Computed values

## wurtzite magnesium telluride, uniaxial strain ∥ [11-20]: -3%, transverse dimensions constant
DFT-r2SCAN results
remark: without LO-TO splitting
top zone-centre optical mode: 277 1/cm

## Ra2ZnF6 (P-3m1)
DFT-PBEsol results
remark: without LO-TO splitting
top zone-centre optical mode: 428 1/cm

## monoclinic YScAl2N4 (#10)
DFT-PBEsol results
remark: without LO-TO splitting
top zone-centre optical mode: 677 1/cm

## hexagonal SnZnSe2 (#186), fixed SnZnS2 cell
rVV10 results
remark: without LO-TO splitting
top zone-centre optical mode: 262 1/cm

## orthorhombic Sc2SiO5 (scandium monosilicate) (#36)
DFT-r2SCAN results
remark: without LO-TO splitting
top zone-centre optical mode: 1019 1/cm

## tetragonal AlSb (aluminium antimonide) (#136)
DFT-r2SCAN results
remark: without LO-TO splitting
top zone-centre optical mode: 330 1/cm
observed: AlSb (F-43m): highest zone-centre phonon 319 cm⁻¹ (infrared reststrahlen reflectivity)

## rhombohedral InB3N3P (#160)
DFT-PBEsol results
remark: without LO-TO splitting
top zone-centre optical mode: 1225 1/cm

## Ca2AlSi (Amm2)
DFT-PBEsol results
remark: without LO-TO splitting
top zone-centre optical mode: 349 1/cm

## trigonal Hf2SnS3Se3 (#156)
rVV10 results
remark: without LO-TO splitting
top zone-centre optical mode: 325 1/cm

## monoclinic PdAuZn (#8), (001) biaxial strain, ε = -1.5%
DFT-r2SCAN results
remark: without LO-TO splitting
top zone-centre optical mode: 195 1/cm

## tetragonal Tl3BiS4 (#139)
DFT (LDA) results
remark: without LO-TO splitting
top zone-centre optical mode: 206 1/cm

## trigonal S (elemental sulfur) (#154), -0.75% strain applied along the [0001] axis
rVV10 results
remark: doubtful: it relaxed to a cell whose proportions differ from the given one's by over 8%; without LO-TO splitting
top zone-centre optical mode: 473 1/cm
observed: unstrained S (Fddd): highest zone-centre phonon 476.8 cm⁻¹ (vibrational spectroscopy below 20 K)